fluorite-type titanium hydride was studied in DFT (r2SCAN), where its lattice constant a equals 4.409 Å, its density equals 3.865 g/cm³ and its mean distance to the nearest neighbour equals 1.909 Å. Measurements on it find a = 4.448 Å (CaF2 type) and a density of 3.752 g/cm³ (fcc).
Within DFT (PBE), roquesite (copper indium sulfide) is found to have a lattice constant a of 5.580 Å, a lattice constant c of 11.24 Å, a density of 4.603 g/cm³ and a mean distance to the nearest neighbour of 2.380 Å. When it is measured, a = 5.51, c = 11.05 Å (roquesite) and the density is 4.75 g/cm³ (chalcopyrite).
Within DFT (PBE), Sr2TiNbO6 in #123 (biaxial ε_∥ = -3%, (001) plane) is found to have a lattice constant a of 3.887 Å, a lattice constant c of 8.157 Å, a density of 5.551 g/cm³, a mean distance to the nearest neighbour of 2.117 Å, a shortest distance from Sr to its first shell of neighbours of 2.723 Å and a longest distance from Sr to its first shell of neighbours of 2.914 Å.
K2ZrMoSe6 in P4/mmm (at 6 GPa) was studied in DFT (PBE), where its lattice constant a equals 5.029 Å, its lattice constant c equals 9.996 Å, its density equals 4.856 g/cm³, its mean distance to the nearest neighbour equals 2.687 Å and its mean distance from the Se site to its first shell of neighbours equals 2.496 Å.
In2GeSiO7 in #8 (biaxial ε_∥ = -1.5%, (001) plane) was studied in DFT (r2SCAN), where its lattice constant a equals 6.557 Å, its lattice constant b equals 8.615 Å, its lattice constant c equals 4.896 Å, its density equals 5.421 g/cm³, its mean distance to the nearest neighbour equals 1.754 Å and its shortest distance from O to its first shell of neighbours equals 1.602 Å.
MgZn4O5 in P3m1 (+2% uniaxial strain along [1-100]) was studied in DFT (PBEsol), where its lattice constant a equals 3.289 Å, its lattice constant c equals 25.82 Å, its density equals 5.094 g/cm³, its mean distance to the nearest neighbour equals 1.977 Å, its shortest distance from Zn to its first shell of neighbours equals 1.978 Å and its longest distance from Zn to its first shell of neighbours equals 1.990 Å.
Li4ClI3 in #8 (external pressure of 0.5 GPa) was studied in DFT (PBEsol), where its lattice constant a equals 15.66 Å, its lattice constant b equals 4.335 Å, its lattice constant c equals 7.390 Å, its density equals 3.326 g/cm³, its mean distance to the nearest neighbour equals 2.523 Å and its mean distance from the Li site to its 4 nearest neighbours equals 2.635 Å.
Within DFT (PBE), Cd2Hg2SeTe3 in Cm is found to have a lattice constant a of 17.12 Å, a lattice constant b of 4.622 Å, a lattice constant c of 7.998 Å, a density of 6.457 g/cm³, a mean distance to the nearest neighbour of 2.791 Å and a β of the conventional cell of 117.9 °.
GeSiO4 in #150 was studied in DFT (PBEsol), where its lattice constant a equals 5.104 Å, its density equals 2.701 g/cm³, its shortest distance from Si to its first shell of neighbours equals 1.619 Å and its longest distance from Si to its first shell of neighbours equals 1.630 Å.
L12 TaCo3 in Pm-3m (at 4.5 GPa) was studied in DFT (PBEsol), where its lattice constant a equals 3.569 Å, its density equals 13.07 g/cm³, its mean distance to the nearest neighbour equals 2.523 Å, its shortest distance from Co to its first shell of neighbours equals 2.523 Å, its longest distance from Co to its first shell of neighbours equals 2.523 Å and its change in volume equals -1.578 %. In the lab, TaCo3 (α, Cu3Au type, Pm-3m) at ambient pressure shows a density of 12.25 g/cm³ (X-ray density, metastable phase, X-ray diffraction). In the lab, TaCo3 (Pm-3m) at ambient pressure shows a = 3.67 Å (diffraction).
Within DFT (PBEsol), Mn2AlAs3 in P-6m2 is found to have a lattice constant a of 3.750 Å, a lattice constant c of 8.141 Å, a density of 6.058 g/cm³, a mean distance to the nearest neighbour of 2.518 Å, a shortest distance from Mn to its first shell of neighbours of 2.479 Å and a longest distance from Mn to its first shell of neighbours of 2.761 Å.
Within DFT (PBEsol), RbLi4La in #191 (-3% axial strain in the [0001] direction) is found to have a lattice constant a of 5.251 Å, a lattice constant c of 8.591 Å, a density of 2.041 g/cm³, a mean distance to the nearest neighbour of 3.271 Å, a shortest distance from La to its first shell of neighbours of 3.393 Å and a longest distance from La to its first shell of neighbours of 3.393 Å.
Within DFT (PBEsol), Si2GeO6 in #21 (biaxial ε_∥ = +2%, (100) plane) is found to have a lattice constant a of 5.043 Å, a lattice constant b of 9.226 Å, a lattice constant c of 5.780 Å, a density of 2.776 g/cm³, a mean distance to the nearest neighbour of 1.636 Å and a shortest distance from Ge to its first shell of neighbours of 1.742 Å.
FeB-type TiSi in Pnma (+0.8% uniaxial strain along [001]) was studied in DFT (PBEsol), where its lattice constant a equals 6.441 Å, its lattice constant b equals 3.616 Å, its lattice constant c equals 5.004 Å, its density equals 4.328 g/cm³, its mean distance to the nearest neighbour equals 2.475 Å and its shortest distance from Ti to its first shell of neighbours equals 2.557 Å. Measurements on TiSi (Pnma) find a = 6.55, b = 3.64, c = 4.99 Å (published cell of synthetic TiSi, on the paper's own axes). Measurements on unstrained TiSi (orthorhombic, Pnma) find a density of 4.24 g/cm³.
LaNiO3 in #221 (external pressure of 3 GPa) was studied in DFT (PBEsol), where its lattice constant a equals 3.767 Å, its density equals 7.631 g/cm³, its mean distance to the nearest neighbour equals 2.039 Å and its mean distance from the Ni site to its 6 nearest neighbours equals 1.883 Å. In the lab, LaNiO3 (rhombohedral, R-3c) at ambient pressure shows a density of 7.219 g/cm³.
HfSn3Se8 in #65 (external pressure of 1 GPa) was studied in DFT (PBEsol), where its lattice constant a equals 10.29 Å, its lattice constant b equals 11.16 Å, its lattice constant c equals 5.171 Å, its density equals 6.524 g/cm³ and its mean distance to the nearest neighbour equals 2.777 Å.
Within DFT (PBEsol), HgZn4Te5 in I-4m2 is found to have a lattice constant a of 4.335 Å, a lattice constant c of 30.85 Å, a density of 6.301 g/cm³ and a mean distance to the nearest neighbour of 2.644 Å.
AuAg12In3 in #47 (+0.8% axial strain in the [010] direction) was studied in DFT (r2SCAN), where its lattice constant a equals 4.162 Å, its lattice constant b equals 5.960 Å, its lattice constant c equals 11.72 Å, its density equals 10.49 g/cm³, its mean distance to the nearest neighbour equals 2.913 Å and its shortest distance from Ag to its first shell of neighbours equals 2.877 Å.
Fe4Co8GaSi3 in #166 was studied in DFT (PBE), where its lattice constant a equals 3.996 Å and its lattice constant c equals 39.13 Å.
A two-dimensional (2D) nanosheet of In3Ga3Se4Te2 was studied in DFT (PBE), where its lattice constant a equals 4.052 Å, its lattice constant b equals 21.01 Å, its mean distance to the nearest neighbour equals 2.588 Å and its height between the outermost atoms equals 5.386 Å.
Within DFT (PBE), Y2MnP3 in P63/mmc is found to have a lattice constant a of 8.332 Å and a lattice constant c of 7.279 Å.
Lu2NiGa8 in P4/mmm was studied in DFT (PBE), where its lattice constant a equals 4.230 Å and its lattice constant c equals 10.94 Å.
Pr2YFe13C2 in #191 was studied in DFT (PBE), where its lattice constant a equals 5.118 Å and its lattice constant c equals 10.81 Å.
Within DFT (PBEsol), NiSi (nickel monosilicide) in #59 (biaxial ε_∥ = +3.6%, (010) plane) is found to have a lattice constant a of 3.051 Å, a lattice constant b of 3.111 Å, a lattice constant c of 4.846 Å, a density of 6.265 g/cm³, a mean distance to the nearest neighbour of 2.350 Å and a shortest distance from Ni to its first shell of neighbours of 2.350 Å. In the lab, NiSi (Pmmn) shows a = 3.027 Å (powder XRD, on the paper's own axes). In the lab, unstrained NiSi (B31 (MnP type), Pnma) shows a density of 5.86 g/cm³.